Calculated properties

intermetallic NaIn₂Ga [Pnma] | r²SCAN+rVV10 | bulk modulus: 39 GPa
Hf2Te [P63/mmc] | DFT (r2SCAN) | bulk modulus: 106 GPa
rubidium tantalum tungsten sulfide (RbTaW₆S₁₄) [P-6] | r²SCAN+rVV10 | bulk modulus: 35 GPa
Ba₂B₂O₅ [P2₁] | DFT (r2SCAN) | bulk modulus: 63 GPa
intermetallic BaAu₃Ga₄ [P4/mmm] | DFT (r2SCAN) | bulk modulus: 73 GPa
YInO2 [R-3m] | r²SCAN+rVV10 | bulk modulus: 95 GPa
intermetallic Pt₇Zn [Fm-3m] | DFT (r2SCAN) | bulk modulus: 255 GPa
Ge₂TeSe [P6₃mc] | r²SCAN+rVV10 | bulk modulus: 31 GPa [experimental value: Ge2TeSe (alloy, R3m): bulk modulus = 43 GPa (synchrotron powder XRD in a diamond anvil cell)]